Task: estimate the rVV10 result for TaNbS4 [P-6m2] (+1.6% biaxial strain in the (0001) plane).
Answer: lattice constant a 3.421 Å, lattice constant c 11.98 Å, density 5.497 g/cm³, mean distance to the nearest neighbour 2.516 Å, shortest distance from Ta to its first shell of neighbours 2.515 Å and longest distance from Ta to its first shell of neighbours 2.515 Å

Q: What does PBEsol give for Ba2ZrSnO6 [P4/mmm] (-2.4% biaxial strain in the (001) plane)?
A: The lowest optical phonon at the zone centre (negative if imaginary) is 93.32 cm⁻¹, the mean electronic relative permittivity is 4.732, the long-wavelength refractive index (mean over directions) is 2.175 and the birefringence (extraordinary less ordinary index) is 0.001.

Q: What does PET-OMat-S (machine-learned potential) give for hcp Ru [P63/mmc] (-1% biaxial strain in the (0001) plane) (remark: without LO-TO splitting)?
A: The top optical phonon is 248 cm⁻¹.

Q: What does PBE give for CuO [P42/mmc] (at 2 GPa)?
A: The change in volume is -1.406 %.

Task: estimate the PBE result for VMn4Al8 [I4/mmm].
Answer: lattice constant a 8.520 Å and lattice constant c 5.140 Å

Q: What does PBEsol give for anatase TiO2 (-1.2% uniaxial strain along [001])?
A: The lowest optical phonon at the zone centre (negative if imaginary) is 130.8 cm⁻¹.

Q: What does r2SCAN give for MgO [Fm-3m]?
A: The calculated band gap is 5.7 eV.
Experiment gives it a band gap of 8.0 eV (probably optical gap).

Q: What does revPBE give for MnFeB8 [P2/m] (remark: doubtful)?
A: The density of states within about 0.2 eV of the Fermi level is 0.195 states/eV per atom and the spin polarisation near the Fermi level is -10.77 %.

Q: What does PBE give for 1T-FeCl2 (started as C2/m)?
A: The net moment is 1.3 μB per atom.
Experimentally, FeCl2 (R-3m) has a saturation moment per atom of 1.467 μB (single crystal, in a saturating field, 4.2 K, saturation magnetisation above the metamagnetic transition).

Q: What does HSEsol give for a two-dimensional crystal of CrCl3?
A: The calculated band gap is 4.1 eV.

Task: estimate the PBE+U result for Ag2Ni3VO8 [Cc].
Answer: largest spin moment on one atom 1.760 μB

Task: estimate the LDA result for TaHfW2N4 [Pmm2] (Pmm2 order with 22% unlike pairs).
Answer: density of states within about 0.4 eV of the Fermi level 0.259 states/eV per atom and energy relative to the Pmm2 order with 44% unlike pairs 51.25 meV/atom